DFT results

- α-Ta2C (P-3m1, No. 164): DFT-LDA cell volume per atom 13 A^3/atom [expt.: volume 13.77 Å³/atom (293 K, diffraction)]
- RbMg2AsSe (I-4m2, No. 119), (001)-plane biaxial strain: -1.5%, cell clamped out of plane: PBEsol+D3 calculated band gap 0.7 eV
- LiRhPdBi (F-43m): DFT (PBEsol) DOS near EF (about ±0.2 eV) 0.720 states/eV per atom, Fermi-surface average of vF 4.281 10⁵ m/s
- ordered Mg0.5Zn0.5O (R-3m, No. 166), -0.5% axial strain in the [11-20] direction: rigid-ion Morse (force field) cell volume per atom 9 A^3/atom
- Ba2NiMoS6 (Fm-3m, No. 225): DFT (PBE) DOS near EF (about ±0.2 eV) 0.646 states/eV per atom
- Hf3NbO8 (Pmm2, No. 25), -0.75% axial strain in the [001] direction: DFT (PBE) cell volume per atom 11 A^3/atom
- PbSi3C2Ge2 (Pm), +2% uniaxial strain along [001], other dimensions held: DFT (PBEsol) DOS near EF (about ±0.4 eV) 0.208 states/eV per atom
- ordered InP0.5Sb0.5 (R3m, No. 160), -2.4% axial strain in the [1-100] direction: DFT (PBE) DOS near EF (about ±0.2 eV) 0.058 states/eV per atom, E_strain 3.347 meV/atom, applied uniaxial stress (σ > 0 for tension) -1.429 GPa
- CdSnSb2 (P3m1, No. 156), under an applied pressure of 3 GPa: PW91 calculated band gap 0.0 eV
- Li2CdSiO4 (C2/m, No. 12): DFT (PBEsol) orientationally averaged effective hole mass (harmonic average) 1.276 m_e
- cubic AlP: DFT (PBEsol) volumetric mass density 2.355 g/cc, nearest-neighbor distance averaged over all atoms 2.368 Å, unit-cell edge length a 5.468 Å, average nearest-neighbor distance at the 4-coordinate Al site 2.368 Å [expt.: density 2.42 g/cm³, a = 5.47 Å (zincblende, 298 K)]
- NiCuSe2S2 (P2/m, No. 10): DFT (PBEsol) DOS near EF (about ±0.2 eV) 0.546 states/eV per atom
- InAl2Sb3 (P3m1, No. 156), under an applied pressure of 3 GPa: DFT (PBEsol) lowest optical-branch frequency at the BZ center (negative for an imaginary mode) 28.72 cm-1
- MoNbSe4 (P-6m2, No. 187): DFT (PBEsol) DOS near EF (about ±0.2 eV) 0.459 states/eV per atom
- CoAl2O4 spinel, -1.2% axial strain in the [110] direction: DFT-LDA (remark: doubtful) orientationally averaged effective hole mass (harmonic average) 3.799 m_e
- 6H-ZnS (P6_3mc, No. 186), initial space group P63mc, form 1: PBE+D3(BJ) (remark: doubtful: it includes the strain energy of another functional's geometry) E_f -0.9 eV/atom [expt.: ZnS (phase not stated): formation enthalpy -205.98 kJ/mol (298.15 K)]